We ran DFT-PBEsol on orthorhombic AlGaB2P4 (#38) and found that its formation energy from the elements is -0.23 eV atom⁻¹.
When monoclinic LaY3PSbBi2 (#6) is calculated with r²SCAN+D3(BJ), the average volume per atom is 29.6 Å^3/atom.
We ran DFT-PBEsol on rhombohedral SnBi2SrO6 (#146) (external pressure of 4 GPa) (remark: without LO-TO splitting) and found that its ω_max(Γ) is 590 cm-1.
When Li4AuI2Cl (P2/m) is calculated with PBEsol+D3, the formation energy from the elements is -1.26 eV atom⁻¹.
When orthorhombic NbNa3S2Se2 (#42) is calculated with r²SCAN+rVV10, the formation energy from the elements is -1.25 eV atom⁻¹.
We ran PBEsol+DMFT on hexagonal molybdenum phosphide (MoP) (#187) ((0001) biaxial strain, ε = +0.5%) and found that its calculated bandgap is 0.00 eV. When unstrained MoP (P-6m2) is measured, the band gap is 0 eV (a metal, no gap).
When monoclinic SrH2CaO2BrCl (#8) is calculated with DFT-PBEsol, the VRH shear modulus G is 11.10 GPa, the VRH Young's modulus is 29.72 GPa, the Poisson's ratio ν_H in the Hill approximation is 0.338, the longitudinal wave speed c_L in a polycrystal is 3.767 km s⁻¹ and the polycrystalline shear wave velocity is 1.862 km s⁻¹.
When YZr2Rh (P4mm) is calculated with DFT-r2SCAN, the near-Fermi-level density of states (DOS, window half-width ≈ 0.2 eV) is 1.172 states/eV per atom, the mean carrier speed at the Fermi energy is 2.651 10⁵ m/s, the free-carrier plasma energy averaged over all directions is 3.814 eV, the ω_p (basal plane) is 4.239 eV, the ρ × λ (directional average) is 12.23 10⁻¹⁶ Ω m² and the in-plane ρλ product is 9.932 10⁻¹⁶ Ω m².
We ran SG4 on orthorhombic TiZrGe2O8 (#71) (external pressure of 5 GPa) and found that its softest optical mode frequency at q = 0 (negative if unstable) is 24.45 cm-1.
When tetragonal Cu2NiCo (#119) is calculated with DFT-r2SCAN, the softest optical mode frequency at q = 0 (negative if unstable) is 183.3 cm-1.
We ran DFT-r2SCAN on Be2CdZnTe4 (I-4) and found that its average electron effective mass is 0.35 m_e.
When orthorhombic PtLaAs (#63) is calculated with DFT-PBEsol, the near-Fermi-level density of states (DOS, window half-width ≈ 0.4 eV) is 0.387 states/eV per atom.